HSE06 hybrid DFT gives CInOSc (space group R-3m, no. 166) a calculated band gap of 0.6 eV.
optB88-vdW gives CuS2Sc (space group P-421m, no. 113) a volume of 18 Å^3/atom. As measured, CuS2Sc (P3m1) has a volume of 18.40 Å³/atom (diffraction).
MS2 predicts that AuInTe2 (space group I-42m, no. 121) (remark: doubtful: it includes the strain energy of another functional's geometry) has a formation energy per atom of -0.2 eV atom⁻¹.
MS0 gives Mn2FeCoAl8 (space group I4/mmm) (remark: doubtful) a volume of 13 Å^3/atom.
HSE06 hybrid DFT gives Br3Cu (space group R-3m, no. 166) (with the lattice vectors of AgBr3) a lowest zone-center optical phonon frequency (negative if imaginary) of -97.18 cm^-1.
r2SCAN meta-GGA gives CaF6LiY (space group P3, no. 143) a K_0 of 86 GPa.
r2SCAN+D3(BJ) predicts that As2BiSb (space group R3m, no. 160) (uniaxial [1-100] strain of +0.5%) has a lattice parameter along the a axis of 4.028 Å, a cell length c of 24.06 Å, a density ρ of 7.105 g/cm^3, an average nearest-neighbor distance of 2.743 Å, a shortest As nearest-neighbour distance of 2.713 Å and a maximum distance from As to its first-shell neighbors of 2.778 Å.
DFT (PBEsol) gives As2B5N3 (space group Imm2, no. 44) a volume of 9 Å^3/atom.
CHGNet 0.3.0 (machine-learned potential) predicts that CdMg5S6 (space group Cm, no. 8) has a highest zone-center phonon frequency of the computed cell of 276.3 cm^-1 and a ΔH_mix relative to CdS (F-43m) and MgS (F-43m) of 4.316 meV atom⁻¹.
DFT-LDA predicts that Ba2AlTaO6 (space group Fm-3m) has a formation energy per atom of -3.4 eV atom⁻¹.
optB88-vdW gives YLuInF7 (space group Amm2) an electron effective mass m* of 0.99 m0.
DFT (PBEsol) predicts that Al6CoIr2Nb2Ti (space group Cmmm, no. 65) has a speed of sound (longitudinal, polycrystalline) of 6.138 km s⁻¹, a polycrystalline shear wave velocity of 3.470 km s⁻¹ and a Debye temperature from elastic wave velocities of 472.0 K.
SevenNet-l3i5 (machine-learned potential) gives Cl4Cs2F2Ge (space group I4/mmm, no. 139) ((001) biaxial strain, ε = +2%) a strain-induced change in total energy of 0.610 meV atom⁻¹ and a mean biaxial stress (tension positive) of 0.155 GPa.
DFT (PBEsol) gives NiSc (space group Cmcm, no. 63) an electronic DOS in a window of about ±0.2 eV centered on the Fermi energy of 0.752 states/eV per atom, a mean carrier speed at the Fermi energy of 3.314 10⁵ m/s, a VRH shear modulus G of 33.36 GPa, a Young's modulus E in the Hill approximation of 90.45 GPa, a VRH Poisson's ratio of 0.356 and a speed of sound (longitudinal, polycrystalline) of 5.249 km s⁻¹.
DFT (PBEsol) predicts that LuSbO4 (space group Cmmm) has a K_0 of 178 GPa.
PBEsol+U+D3(BJ)-ATM gives O5SbV (space group P4/nmm, no. 129) (remark: doubtful: it relaxed to a cell whose proportions differ from the given one's by over 8%) a volume of 13 Å^3/atom.
DFT (PBEsol) gives AlGa2Sb5Y2 (space group R3m, no. 160) (remark: without LO-TO splitting) a highest Γ-point phonon frequency of 305 cm^-1.
AM05 predicts that ordered Ga0.8Al0.2P (space group I-4m2, no. 119) has a formation energy per atom of -0.4 eV atom⁻¹.
HSE06+D3(BJ) gives ZrSnPtS6 (space group P3m1) (+1.5% shear strain between [1-100] and [0001]) a calculated band gap of 1.0 eV.
HSE06 hybrid DFT predicts that AlAu2 (space group Cmc21, no. 36) has an electronic DOS in a window of about ±0.2 eV centered on the Fermi energy of 0.234 states/eV per atom.
BEEF-vdW gives FeSi-type GeRu (uniaxial [111] strain of +1%) a volume of 15 Å^3/atom.
HSE06 hybrid DFT predicts that BrCl3GeNa2 (space group Amm2, no. 38) has a volume of 27 Å^3/atom.
DFT (PBEsol) gives O4Sn3Zn (space group Pm, no. 6) an electron effective mass m* of 0.50 m0.
r2SCAN meta-GGA predicts that AgCoTi (space group I4mm, no. 107) has a volume of 14 Å^3/atom.
AM05 predicts that MnTa3 (space group Cmmm, no. 65) has a volume of 16 Å^3/atom.
r2SCAN meta-GGA predicts that Cl3KV (space group P63/mmc, no. 194) (remark: not the ground state) has a lowest zone-center optical phonon frequency (negative if imaginary) of -30.00 cm^-1.
PBEsol+DMFT predicts that HfNiRhZn (space group I-4m2, no. 119) has a calculated band gap of 0.0 eV.
HSE06 hybrid DFT gives CLi (space group Immm, no. 71) a calculated E_g^dir of 4.765 eV.
MACE-MPA-0 (machine-learned potential) predicts that ordered Mg0.2Zn0.8S0.4Se0.6 (space group R3m, no. 160) has a volume of 23 Å^3/atom.
DFT-LDA predicts that HfPtZn (space group Cmcm, no. 63) has a formation energy per atom of -0.8 eV atom⁻¹.
HSE06 hybrid DFT gives CdCu2SSnTe3 (space group Cm, no. 8) (at 0.5 GPa) a calculated band gap of 0.8 eV.
r2SCAN+rVV10 predicts that Rh3SrZn2 (space group P6/mmm, no. 191) has a calculated band gap of 0.0 eV.